Calculations on AlGa2P3 (P3m1) ((0001)-plane biaxial strain: +2.4%) with r²SCAN yield a strain energy per atom of 14.39 meV/atom and a half-trace of the in-plane stress tensor (compression negative) of 4.532 GPa. Calculations on SnHfO4 (P-3m1) ((0001)-plane biaxial strain: +1%) with GW (G0W0@PBE) yield a calculated band gap Eg of 3.51 eV. With PBEsol, we obtain for Mn6InSnC2 (P4/mmm) a density of states N(E) averaged over approximately EF ± 0.2 eV of 0.791 states/eV per atom, a DOS spin polarization near EF of -37.83 % and a maximum spin magnetic moment on a single atom of 1.289 μ_B. With PBE, we obtain for ZrTiSi2 (Pmc21) a density ρ of 4.927 g/cm³, an average nearest-neighbor distance ⟨dNN⟩ of 2.549 Å, a lattice parameter a of 3.728 Å, a cell length b of 5.182 Å, a lattice parameter c of 6.813 Å and an avg. NN distance at the Ti site (7 neighbors) of 2.715 Å. With LDA, we obtain for W4SeTe7 (Pm) a density of states N(E) averaged over approximately EF ± 0.4 eV of 0.295 states/eV per atom. Calculations on MgCdAl4O8 (F-43m) with HSE06 yield a calculated Eg (direct) of 5.336 eV. With PBE, we obtain for fluorite-type CoSi2 (Fm-3m) ((001)-plane biaxial strain: +2.4%) a mean atomic volume of 13.1 Å³ per atom. As measured, unstrained CoSi2 (Fm-3m) has a volume of 12.87 Å³/atom (diffraction). With r²SCAN, we obtain for RuSi (P63/mmc) (initial structure: wurtzite) a density ρ of 6.396 g/cm³, an average nearest-neighbor distance ⟨dNN⟩ of 2.332 Å, a lattice parameter a of 4.039 Å, a lattice parameter c of 4.746 Å and a shortest Ru nearest-neighbor distance of 2.332 Å. Experiment gives RuSi (cubic) a density of 8.3 g/cm³ (from unit cell size, the other of two cubic modifications, X-ray powder diffraction). With LDA, we obtain for eta2-CuAl (under uniaxial strain of +4.5% in the [001] direction) a mean atomic volume of 13.6 Å³ per atom. In the lab, unstrained CuAl (C2/m) shows a volume of 14.03 Å³/atom (diffraction). Calculations on CuGaI4 (I-4) (+2.25% biaxial strain in the (001) plane, other dimensions held) with PBE (remark: doubtful) yield a harmonic average of the effective mass of holes over crystal directions of 1.636 m0. With LDA, we obtain for MoMgCa2O6 (I4/m) a calculated Eg (direct) of 2.278 eV. Calculations on GaInPAs (Pmn21) with PBE0@PBE yield a calculated Eg (direct) of 1.561 eV. With LDA, we obtain for NbTaLi2O6 (R3) a lattice parameter a of 5.078 Å, a lattice parameter c of 13.69 Å, a density ρ of 6.253 g/cm³ and an average nearest-neighbor distance ⟨dNN⟩ of 1.921 Å. With r²SCAN+D3(BJ), we obtain for SnCdO2 (P21/m) a mean atomic volume of 16.8 Å³ per atom. With rSCAN, we obtain for SnZrS4 (P3m1) (remark: doubtful: it includes the strain energy of another functional's geometry) an enthalpy of formation of -1.14 eV atom⁻¹. With HSE06@PBE, we obtain for GeSi2N4 (R3m) a calculated Eg (direct) of 3.795 eV.